PbSiGe2 (Pmm2, no. 25) (+4.5% strain along [100], no Poisson relaxation) was studied in rev-vdW-DF2 (remark: doubtful), where its electronic density of states near the Fermi level (within about 0.2 eV) equals 0.130 states/eV per atom.
Within LDA, Pd3PtCo3W (P-4m2, no. 115) is found to have an electronic density of states near the Fermi level (within about 0.2 eV) of 0.910 states/eV per atom, a spin polarization near the Fermi level of -48.25 % and a max. atomic spin moment m_s of 1.046 μB.
Co2PdSi6 (P-3m1, no. 164) was studied in PBEsol, where its electronic density of states near the Fermi level (within about 0.2 eV) equals 0.255 states/eV per atom.
Within PBEsol, Ni3CoFe2Mn2 (P4mm, no. 99) (remark: doubtful) is found to have an electronic density of states near the Fermi level (within about 0.2 eV) of 1.200 states/eV per atom, a spin polarization near the Fermi level of 23.80 % and a max. atomic spin moment m_s of 2.386 μB.
Nb2Se3 (P21/m, no. 11) (uniaxially strained by -2.4% along [100]) was studied in PBE, where its electronic density of states near the Fermi level (within about 0.2 eV) equals 0.513 states/eV per atom, its elastic strain energy equals 3.408 meV per atom and its σ (uniaxial, tension positive) equals -2.286 GPa.
Within rVV10, Mo4TaTi (Amm2, no. 38) is found to have an electronic density of states near the Fermi level (within about 0.2 eV) of 0.654 states/eV per atom.
Within PBEsol, Al6Co2Pt (P4/mmm, no. 123) (at a pressure of 6 GPa) is found to have an electronic density of states near the Fermi level (within about 0.2 eV) of 0.492 states/eV per atom.
AlZr3Nb2 (R32, no. 155) was studied in PBE, where its electronic density of states near the Fermi level (within about 0.2 eV) equals 1.137 states/eV per atom.
Within PW91, a sheet of IrRuCl6 (+2% uniaxial strain along a shortest lattice vector, other dimensions held) is found to have an electronic density of states near the Fermi level (within about 0.2 eV) of 0.882 states/eV per atom, a spin polarization near the Fermi level of -92.93 % and a max. atomic spin moment m_s of 0.681 μB.
Experiment gives MnBaSb2 (I4/mmm) an ordered moment of 3.95 μB (for Mn, at 4 K, by neutron diffraction, on a single crystal). MnBaSb2 (I4/mmm, no. 139) (strained +1.8% in shear between [110] and [001]) was studied in PBE (remark: not the ground state), where its electronic density of states near the Fermi level (within about 0.2 eV) equals 0.816 states/eV per atom, its spin polarization near the Fermi level equals -16.87 %, its max. atomic spin moment m_s equals 3.757 μB, its elastic strain energy equals 0.728 meV per atom and its shear stress τ equals 0.418 GPa.
Experimentally, NiSi (Pnma) has a Young's modulus of 132 GPa (average for polycrystalline thin film). Within PBE, B20 NiSi (P213) is found to have an electronic density of states near the Fermi level (within about 0.2 eV) of 0.342 states/eV per atom, an arithmetic mean of the Voigt and Reuss shear moduli of 46.50 GPa, an E_Hill of 128.4 GPa, a total energy with respect to the Pnma structure of 97.27 meV per atom, a Voigt-Reuss-Hill Poisson ratio ν_VRH of 0.381 and a longitudinal sound velocity v_l (polycrystalline) of 6.217 km/s.
As2P5Br3 (Cm, no. 8) (lattice fixed to that of As2P5Cl3) was studied in r2SCAN+rVV10 (remark: doubtful), where its electronic density of states near the Fermi level (within about 0.2 eV) equals 0.258 states/eV per atom.
Within LDA, RhRu (C2/m, no. 12) is found to have an electronic density of states near the Fermi level (within about 0.2 eV) of 1.175 states/eV per atom and a mean Fermi velocity ⟨v_F⟩ of 5.013 10⁵ m/s.
Within PBE, FeMnSc2O6 (R3, no. 146) (remark: not the ground state) is found to have an electronic density of states near the Fermi level (within about 0.2 eV) of 0.492 states/eV per atom, a spin polarization near the Fermi level of -99.86 % and a max. atomic spin moment m_s of 3.581 μB.
Within RPBE, Pt2Ni2Ga3Al3 (Pm) (+1.5% biaxial strain in the (001) plane) is found to have an electronic density of states near the Fermi level (within about 0.2 eV) of 0.234 states/eV per atom, an elastic strain energy of 5.149 meV per atom and an average in-plane normal stress (+ tensile, − compressive) of 3.379 GPa.
Hg4SSeTe2 (P4/mmm, no. 123) (lattice fixed to that of Cd4SSeTe2) was studied in PBE, where its electronic density of states near the Fermi level (within about 0.2 eV) equals 0.543 states/eV per atom.